Simulation summary

* HfSn2SiO8 (Immm): DFT (LDA) theoretical direct band gap 2.154 eV
* monoclinic CaGaI3 (C2/m), (110) slab, 6.5 Å film: HSEsol theoretical band-gap energy 3.86 eV
* hexagonal TaW3S2Se6 (P-6m2): rev-vdW-DF2 N(E) within ~0.4 eV of E_F 0.180 states/eV per atom
* tetragonal Fe3B2 (P4/mbm): DFT (r2SCAN) cell length a 5.525 Å, c-axis lattice parameter 2.896 Å
* hexagonal Mg2PtAl (P63/mmc), (11-20) slab, 10.9 Å film: EAM (force field) specific surface energy 0.91 J m⁻²
* Rb2TeN2 (C2/c), neutral Rb vacancy, 30-atom cell, from the pure elements: hybrid DFT (HSE06) (remark: doubtful: it includes the strain energy of another functional's geometry) formation energy 2.89 eV
* orthorhombic Pd13Cu3 (Amm2), neutral copper vacancy (next to 1 Cu and 11 Pd), 32-atom cell, Pd-rich: PET-OMAD-S (machine-learned potential) formation energy 1.38 eV
* CoNi5 (Cmmm), (100) surface, 10.4 Å film: HSEsol (remark: doubtful: the run may have ended in a false, metastable or unconverged electronic or spin state) N(E) within ~0.2 eV of E_F 0.252 states/eV per atom, spin polarization around the Fermi energy 13.70 %, maximum atom-resolved spin moment 2.321 μ_B
* MgZn7SeTe7 (Pmm2): optPBE-vdW formation energy from the elements -0.56 eV per atom
* hexagonal ScHfPt4In2 (P-6m2), neutral hafnium vacancy, 32-atom cell, from the pure elements: DFT-PBEsol formation energy 3.98 eV
* orthorhombic Zr2CuGe4 (Cmcm), silicon substitutional on germanium (site 3 of 4), 12.5% Si: r²SCAN+rVV10 N(E) within ~0.4 eV of E_F 0.275 states/eV per atom
* orthorhombic ZrSnS4 (Pmn21), molybdenum substitutional on tin, 1 in 4: rev-vdW-DF2 substitution energy E_sub -0.56 eV
* orthorhombic Ta13W3 (Amm2), neutral hydrogen at an interstitial site, 32-atom cell: DFT-PBEsol N(E) within ~0.4 eV of E_F 1.055 states/eV per atom
* Li2ZrO3 (Cmmm), (100) surface, 6.3 Å film: HSEsol theoretical direct band gap 3.291 eV; vs experiment: bulk Li2ZrO3 (C2/c): smallest direct gap = 5.5 eV (powder, UV-vis diffuse reflectance)
* tetragonal ordered AlP0.5As0.5 (P4/mmm): DFT-PBEsol V/N 17.0 Å^3/atom
* rhombohedral AsP (R-3m), freestanding sheet, 1 layer: rVV10 (remark: doubtful) electron affinity 3.82 eV
* tetragonal Ta2CuPtPd12 (I4/mmm): PET-OMAD-S (machine-learned potential) polycrystalline shear modulus in the Voigt-Reuss-Hill approximation 79.93 GPa, Young's modulus (Voigt–Reuss–Hill average) 212.4 GPa, C11 267.6 GPa, C12 169.7 GPa, C13 175.0 GPa, C33 289.9 GPa
* cubic ScHf6N8 (Fm-3m): WC (remark: doubtful) N(E) within ~0.4 eV of E_F 0.172 states/eV per atom
* BaAu3Si (R3m), (11-20) surface, 10.1 Å film: DFT-PBEsol (remark: doubtful: the cells may differ in a second way, such as a distortion that only some of them made, so their differences needn't come from the stated change) N(E) within ~0.2 eV of E_F 0.515 states/eV per atom
* Pt3TeS4Se, neutral sulfur vacancy (site 2 of 2) in a sheet, 36-atom cell: hybrid DFT (HSE06) (remark: doubtful) electron affinity 4.13 eV
* RhNiAl2 (P4/mmm), neutral Al-on-Ni antisite (next to 8 Al, 1 Ni and 5 Rh), 24-atom cell: DFT (r2SCAN) (remark: doubtful: the average over energy may be far from the value at the Fermi level itself, and can even change the other way) N(E) within ~0.4 eV of E_F 0.450 states/eV per atom
* rhombohedral Ba2Pt6AlP (R-3m), (11-20) slab, 13.1 Å film: WC E_vac − E_F 4.13 eV
* monoclinic ordered In0.5Ga0.5S0.5Se0.5 (P2/m), (100) slab, 9.4 Å film: DFT (r2SCAN) E_vac − E_F 4.79 eV
* rhombohedral ordered InTe0.5Se0.5 (R-3m), (11-20) slab, 8.5 Å film: GAM N(E) within ~0.2 eV of E_F 0.255 states/eV per atom